When a (010)-oriented surface of GeSb2Se2SnTe3 (Cm, no. 8) (5.9-Å-thick slab) is calculated with rev-vdW-DF2, the conduction band minimum below the vacuum level is 3.81 eV.
We ran HSE06@PBE on caesium triiodide (Pnma, no. 62) (remark: doubtful) and found that its computed largest energy gap near the Fermi level is 2.714 eV. When CsI3 (Pnma) is measured, the band gap is 1.79 eV (single crystal).
When O5TiW (Pmn21, no. 31) is calculated with PET-OMat-S (machine-learned potential), the G_Hill is 60.82 GPa, the modulus of elasticity (Hill average) is 161.7 GPa, the Poisson's ratio (Voigt–Reuss–Hill average) is 0.330, the aggregate compressional wave velocity V_P is 6.627 km s⁻¹, the transverse sound velocity v_t of the polycrystalline aggregate is 3.341 km s⁻¹ and the elastic Debye temperature θ_D is 467.6 K.
When GeSi7 (R3, no. 146) is calculated with WC, the DOS within ~0.4 eV of E_F is 0.144 states/eV per atom.